With PET-MAD-S 1.6 (machine-learned potential), we obtain for Cs3RbF4 [Cmmm] (+0.75% uniaxial strain along [100]) an average volume per atom of 26.1 Å3/atom. With PBE, we obtain for HfTi3O8 [C222] an average volume per atom of 12.3 Å3/atom. In experiments on unstrained ScAlO3 (Pnma), the volume is 9.30 Å³/atom (diffraction). With PBEsol, we obtain for orthorhombic perovskite scandium aluminate ((010) in-plane biaxial strain of -0.75%) an average volume per atom of 9.2 Å3/atom. With LAK, we obtain for SnPbGe<sub>2</sub> [P-4m2] an average volume per atom of 32.6 Å3/atom. Calculations on BaSbCl [Cc] (+0.5% axial strain in the [010] direction) with SevenNet-0+D3(BJ) (machine-learned potential) (remark: doubtful: it relaxed to a cell whose proportions differ from the given one's by over 8%) yield an average volume per atom of 36.8 Å3/atom. With MACE-MPA-0 (machine-learned potential), we obtain for Pt<sub>2</sub>NiPdGe<sub>2</sub>Si<sub>2</sub> [Pm] an average volume per atom of 15.2 Å3/atom. Experiment gives MoN (P63mc) a volume of 10.01 Å³/atom (diffraction). Calculations on delta1-molybdenum mononitride with SCAN yield an average volume per atom of 10.1 Å3/atom. With r2SCAN, we obtain for Ti<sub>2</sub>GaAl [P4/mmm] ((001) in-plane biaxial strain of +2.25%) an average volume per atom of 16.1 Å3/atom. With PET-OMAD-S (machine-learned potential), we obtain for W2MoSi6 [C222] (-1.2% biaxial strain in the (100) plane) an average volume per atom of 13.1 Å3/atom. Calculations on PtPdGeSi [Pmn2<sub>1</sub>] (-1% axial strain in the [001] direction) with SevenNet-0 (machine-learned potential) yield an average volume per atom of 16.0 Å3/atom. Calculations on K<sub>2</sub>PbCuCl<sub>6</sub> [Fm-3m] (pressurized to 1.5 GPa) with r2SCAN yield an average volume per atom of 26.4 Å3/atom. In the lab, BiI3 (R-3) shows a volume of 42.23 Å³/atom (diffraction). Calculations on bismuth triiodide [P-31m] with r2SCAN+rVV10 yield an average volume per atom of 43.2 Å3/atom.